Simulation summary

Sn(NH2)2 (Cmc21) | hybrid DFT (HSE06) | calculated smallest direct gap 1.35 eV
Ba2LaSbO6 (R-3) | hybrid DFT (HSE06) | atomic volume 16.0 A^3/atom
FeMo2S4 (C2/c) | DFT (r2SCAN) | ΔH_f -0.77 eV per atom
rutile magnesium difluoride (P4_2/mnm) | DFT (r2SCAN) | ΔH_f -3.83 eV per atom; vs observed: formation enthalpy -1124 kJ/mol (quoted CODATA key value)
RbKCdSiS4 (I-4) | DFT (r2SCAN) | density 3.02 g cm⁻³
Hf2Ta5In (P4/mmm) | DFT (r2SCAN) | ΔH_f -0.06 eV per atom
ScNbIr2Bi2 (I-42d) | r2SCAN+rVV10 | net magnetic moment μ 0.00 Bohr magnetons per atom
potassium iodate (KIO3) (R3) | a learned potential, harmonic, on a structure that the potential relaxed and DFT didn't | MLIP-predicted lowest ω_opt(Γ) (< 0 if imaginary) -18 cm^-1 | ω_max(Γ) (MLIP, no LO-TO splitting) 823 cm^-1 | lowest phonon frequency at cell-doubling wavevectors from a machine-learning potential (negative if imaginary) 13 cm^-1 | most negative phonon frequency (MLIP, 0 if no imaginary modes) -18 cm^-1 | MLIP maximum phonon frequency 834 cm^-1
LiSi8 (P-6m2) | PBEsol, harmonic | PBEsol frequency of the lowest zone-center optical mode (imaginary given as negative) 92 cm^-1 | highest Γ-point phonon frequency without LO-TO splitting (PBEsol) 479 cm^-1 | PBEsol frequency of the softest cell-doubling mode (negative values denote imaginary modes) 21 cm^-1 | GGA-PBEsol frequency of the leading phonon instability (negative, 0 if absent) 0 cm^-1 | maximum lattice vibrational frequency at the PBEsol level 479 cm^-1 | average phonon frequency (PBEsol) 298 cm^-1
molybdenum hemicarbide (Mo2C) (P-31m) | DFT (LDA) | attenuation length at a wavelength of 30.4 nm from time-dependent DFT 7.7 nm | attenuation length at a wavelength of 58.4 nm from time-dependent DFT 6.0 nm | TDDFT reflectance at 30.4 nm 2.35 % | TDDFT reflectance at 58.4 nm 30.4 %
La2GeI2 (P-3m1) | G0W0 with spin-orbit coupling | calculated energy band gap 0.55 eV
SrCuN (Cmcm) | r2SCAN+rVV10 | density 4.80 g cm⁻³ | cohesive energy per atom 4.15 eV per atom
disodium hexachloropalladate (Na2PdCl6) (R-3) | DD-RSH-CAM with spin-orbit coupling | offset of the lowest direct gap above the band gap calculated with DD-RSH-CAM 0.29 eV
PbCuScS3 (C2/m) | hybrid DFT (HSE06) | calculated energy band gap 1.79 eV
Hg2GeSe4 (I-4) | r2SCAN with spin-orbit coupling | signed inversion gap at the r2SCAN level (positive if normal, negative if inverted) 0.77 eV
K2SnSe3 (Cmc21) | r2SCAN+rVV10 | atomic volume 32.7 A^3/atom